First-principles data

crystal  symmetry  system  measured  method  remark  result
cubic RuYZn4  F-43m  -  -  HSE06  -  mean atomic volume 15.7 Å3/atom
orthorhombic AuGeRhS4  Imma  -2.25% (100) biaxial strain  -  PBEsol  -  calculated VBM–CBM gap 0.34 eV
Co2AgCu  P4mm  -  -  PBEsol  -  D(E) averaged from about 0.2 eV below to about 0.2 eV above E_F 0.723 states/eV per atom; Fermi-surface average of v_F 3.762 10⁵ m/s; DOS spin polarization near E_F -54.93 %; maximum atom-resolved spin moment 1.595 μB; μ_orb of the most magnetic element 0.059 μB; modulus of rigidity (Hill average) 67.36 GPa
orthorhombic CaGdIrPt  Amm2  -  -  LDA  -  maximum atom-resolved spin moment 6.913 μB
hexagonal Ni3P  P6322  -  Ni3P (I-4): formation enthalpy -52.57 kcal/mol (298 K)  LDA  -  ΔE_f -0.20 eV/atom
Na3MoO4  I-42m  -  -  TM  -  calculated VBM–CBM gap 0.40 eV
tetragonal CCaRu  P4/nmm  -  -  MS-B86bl  -  D(E) averaged from about 0.2 eV below to about 0.2 eV above E_F 0.427 states/eV per atom
rhombohedral As3Cd2KZn2  R-3m  -  -  HSE06  -  calculated VBM–CBM gap 0.51 eV
orthorhombic MgO4Ti2  Cmcm  -  -  GFN1-xTB (tight binding)  -  D(E) averaged from about 0.4 eV below to about 0.4 eV above E_F 0.971 states/eV per atom
orthorhombic HgMg3Se4  Pmm2  -  -  PBEsol  without LO-TO splitting  highest Γ-point phonon frequency 304 cm-1
cubic Fe15Pt  Pm-3m  uniaxially strained by -1% along [001]  -  MACE-MPA-0 (machine-learned potential)  -  mean atomic volume 12.2 Å3/atom
orthorhombic Si6TaV2  C222  -  -  PBEsol+DMFT  -  long-time d-shell moment in the paramagnet (maximum over sites) 0.213 μB; max. d-shell μ_inst 1.840 μB; quasiparticle mass enhancement 1.164
trigonal HfS4Se6Sn4  P3m1  -  -  rMGGAC  -  median of the optical transition energies 5.595 eV
orthorhombic Cu2NbTa3W2  Pmm2  -  -  MACE-MPA-0 (machine-learned potential)  -  ΔE_f 0.03 eV/atom
trigonal CGe3Si3Zr  P3m1  -  -  PBEsol  -  D(E) averaged from about 0.2 eV below to about 0.2 eV above E_F 0.082 states/eV per atom
orthorhombic La2Ni3  Cmce  uniaxially strained by +1% along [001]  unstrained La2Ni3 (Cmce): volume 19.68 Å³/atom (diffraction)  LDA  -  mean atomic volume 17.9 Å3/atom
monoclinic Ga2O7Si2  C2/m  -  -  SevenNet-0 (machine-learned potential)  without LO-TO splitting  highest Γ-point phonon frequency 1169 cm-1
Ni7PtSn8  P-3m1  -1.5% uniaxial strain along [1-100]  -  PBEsol  -  mean atomic volume 17.1 Å3/atom
C3Si7  Cm  -  -  PBEsol  -  D(E) averaged from about 0.2 eV below to about 0.2 eV above E_F 0.148 states/eV per atom
Hf2FeIn  P4/mmm  -  -  PET-OMat-S (machine-learned potential)  without LO-TO splitting  highest Γ-point phonon frequency 164 cm-1
tetragonal AlTa2V3  P4/mmm  -  -  HSE06  -  mean atomic volume 15.1 Å3/atom
tetragonal InNi2Pd  I-4m2  -  -  WC  -  D(E) averaged from about 0.2 eV below to about 0.2 eV above E_F 1.258 states/eV per atom; Fermi-surface average of v_F 2.126 10⁵ m/s
brannerite-type O6V2Zn  C2/m  -  highest zone-centre phonon 914 cm⁻¹ (powder, Raman)  PBEsol  without LO-TO splitting  highest Γ-point phonon frequency 913 cm-1
rhombohedral Ga5In2P5Sb2  R3m  under 0.5 GPa  -  HSE06  -  calculated smallest direct gap 0.386 eV